First-principles data

When FrMnBr₃ (P6₃/mmc, hexagonal) is calculated with LDA+U+SOC (remark: not the ground state), the magnetization M is 1.00 μ_B/atom. When the KSmF₄ (001) surface (Pnma, orthorhombic) (15.3 Å thick film) is calculated with HSEsol, the magnetization M is 0.83 μ_B/atom. We ran HSE06 on the GdNiAl (10-10) surface (P-62m, hexagonal) (17.7 Å thick film) and found that its magnetization M is 2.49 μ_B/atom. We ran PBEsol on IrNi₃Cu₂ (P-3m1, trigonal) (remark: doubtful) and found that its magnetization M is 0.24 μ_B/atom. When FeCoPt (I4mm) is calculated with HSE06, the magnetization M is 1.86 μ_B/atom. When the (110) surface of Mn3Co5Ni2 (P4/mmm) (6.9 Å film) is calculated with HSE06 (remark: not the ground state), the magnetization M is 2.35 μ_B/atom. We ran r2SCAN on a (100) slab of V₂MoAu (about 9 Å thick, orientation given in the ordered crystal's axes, with silver in place of the outermost gold) (remark: doubtful) and found that its magnetization M is 0.35 μ_B/atom. When the (10-10) surface of Sn2NiF6 (P-3) (15.2 Å film) is calculated with r2SCAN+rVV10, the magnetization M is 0.22 μ_B/atom. When the CeCoGe₃ (100) surface (I4mm, tetragonal) (6.4 Å thick film) is calculated with PBEsol, the magnetization M is 0.10 μ_B/atom. When a (110) slab of HfTa₂Mn₃ (slab thickness of about 9 Å) is calculated with HSE06, the magnetization M is 0.58 μ_B/atom. When a (001) slab of Hf₂CoNi₆ (about 12 Å thick, orientation given in the ordered crystal's axes, with platinum in place of the outermost nickel) is calculated with WC, the magnetization M is 0.16 μ_B/atom. We ran r2SCAN+SOC on MnFePt₂Ni₈ (C2/m, monoclinic) and found that its magnetization M is 1.12 μ_B/atom. When the KGdS₂ (11-20) surface (R-3m, rhombohedral) (8.1 Å thick film) is calculated with PBEsol, the magnetization M is 1.75 μ_B/atom. We ran LDA on Mg₂MnIBr₅ (Cm, monoclinic) and found that its magnetization M is 0.56 μ_B/atom. We ran rVV10+SOC on the FePt₂Zn (110) surface (P4/mmm, tetragonal) (5.9 Å thick film) and found that its magnetization M is 0.87 μ_B/atom. Experimentally, MnRhCoSn (F-43m) has a saturation moment per atom of 1.208 μB (5 K, SQUID magnetometry). We ran r2SCAN on quaternary Heusler MnRhCoSn and found that its magnetization M is 1.29 μ_B/atom. When MnAsS4 (C2/m) is calculated with r2SCAN+rVV10, the magnetization M is 0.38 μ_B/atom. We ran HISS on Hf₃TiMn₃Ir (Pmmm, orthorhombic) (remark: doubtful: the cells may be in different spin or electronic states, so their differences needn't come from the stated change) and found that its magnetization M is 0.12 μ_B/atom. We ran HISS on the (100) surface of Tl2MnSnTe4 (I-42m) (4.2 Å film) (remark: not the ground state) and found that its magnetization M is 0.62 μ_B/atom. When a (001) slab of Fe₃Pt₂ (film thickness ~9 Å, {100}-oriented with respect to the parent cubic axes, Mn in place of the outermost Fe) is calculated with r2SCAN, the magnetization M is 2.48 μ_B/atom. We ran r2SCAN+rVV10 on the Rh₂Co (10-10) surface (P-3m1, trigonal) (9.1 Å thick film) and found that its magnetization M is 0.86 μ_B/atom. When the FeSb₂O₆ (100) surface (P4₂/mnm, tetragonal) (9.4 Å thick film) is calculated with LDA, the magnetization M is 0.47 μ_B/atom. We ran vdW-DF-C09 on K₂RuCl₄Br₂ (I4/mmm, tetragonal) and found that its magnetization M is 0.22 μ_B/atom. We ran r2SCAN+D3(BJ)-ATM on NaLiCuF6 (P312) and found that its magnetization M is 0.11 μ_B/atom. When the VNbO₄ (110) surface (C2/m, monoclinic) (7.3 Å thick film) is calculated with r2SCAN, the magnetization M is 0.33 μ_B/atom. When LaCo₂SiN (Cmcm, orthorhombic) is calculated with HSE06, the magnetization M is 0.76 μ_B/atom. When the Fe₅B₂ (100) surface (Cmmm, orthorhombic) (7.2 Å thick film) is calculated with SOGGA, the magnetization M is 1.59 μ_B/atom. We ran MS-PBEl on FeNi2Pt4 (Immm) and found that its magnetization M is 0.89 μ_B/atom. We ran r2SCAN+rVV10 on the (101) surface of Sr3Co2O4Cl2 (I4/mmm) (11.4 Å film) and found that its magnetization M is 0.46 μ_B/atom. We ran r2SCAN on the Ir₃Co₄ (101) surface (I4/mmm, tetragonal) (7.9 Å thick film) and found that its magnetization M is 1.40 μ_B/atom. We ran OFR2 on ZrVSe₄ (P2₁, monoclinic) and found that its magnetization M is 0.17 μ_B/atom. We ran vdW-DF2 on the (010) surface of Ca2FeReO6 (P21/c) (8.3 Å film) (remark: doubtful) and found that its magnetization M is 0.15 μ_B/atom.